With DFT-PBEsol, we obtain for PbSWO6 (space group P3) a mean atomic volume of 14.6 Å3/atom. Experiment gives unstrained BaZnBO3F (P-6) a volume of 13.59 Å³/atom (diffraction). With DFT (r2SCAN), we obtain for BaZnBO3F (space group P-6) ((11-20)-plane biaxial strain: +2%) a mean atomic volume of 13.9 Å3/atom. With r2SCAN+SOC, we obtain for IrTiCu6 (space group P4/mmm) a mean atomic volume of 12.5 Å3/atom. With PET-OMAD-S (machine-learned potential), we obtain for ordered In0.75Al0.25As (space group I-42m) a mean atomic volume of 26.8 Å3/atom. With r2SCAN+D3(BJ), we obtain for C2BrNO (space group P-1) a mean atomic volume of 18.9 Å3/atom. Calculations on glaserite-type Cs1.5Na0.5MoO4 with DFT (r2SCAN) yield a mean atomic volume of 20.5 Å3/atom. Calculations on VRu2Zn (space group P4/mmm) (at 8 GPa) with vdW-DF3-opt2 yield a mean atomic volume of 12.9 Å3/atom. With DFT-PBEsol, we obtain for Sr5S4Se (space group C2/m) a mean atomic volume of 27.2 Å3/atom.